crystal & space group & system & functional & calculated energy band gap [eV] & measured \\
\hline
LaAlO3 & I4/mcm & - & PBE0 & 5.73 & LaAlO3 (amorphous): band gap = 5.6 eV \\
K2ClBr & R-3m & -1.6% biaxial strain in the (0001) plane & DFT (PBE) & 4.47 & - \\
Cs$_{4}$CdPb$_{3}$Br$_{12}$ & Im$\bar{3}$m, No. 229 & +2.4% isotropic strain within the (001) plane & HSE06@PBE & 2.21 & - \\
MgAl$_{2}$ & Fd$\bar{3}$m, No. 227 & +1.5% (001) biaxial strain, out-of-plane dimension fixed & SCAN & 0.00 & - \\
cubic BaZrO3 & Pm-3m & -1% uniaxial strain along [111] & HSE06@PBE & 4.98 & unstrained BaZrO3 (cubic perovskite, Pm-3m): band gap = 5.3 eV \\
ordered HgSe$_{0.5}$Te$_{0.5}$ & P3m1, No. 156 & - & DFT (PBE) & 0.00 & - \\
potassium telluride & Fm$\bar{3}$m, No. 225 & - & PBEsol0 & 3.74 & - \\
WReS2Te2 & - & sheet & DFT (PBEsol) & 0.00 & - \\
BeO & Fm-3m & - & GW (G₀W₀@PBE) & 10.85 & BeO (P63mc): band gap = 10.6 eV \\
L12 Pt$_{3}$Ga & Pm$\bar{3}$m, No. 221 & cell parameters taken from Pt$_{3}$Al & DFT (PBEsol) & 0.00 & - \\
MgCd2ZnO4 & Pm & +5.4% shear strain between [100] and [010] & HSE06@PBE & 2.02 & - \\
magnesium tin nitride & R3m, No. 160 & P = 5 GPa & DFT (PBE) & 0.00 & MgSnN2 (alloy, Fm-3m) at ambient pressure: band gap = 2.3 eV \\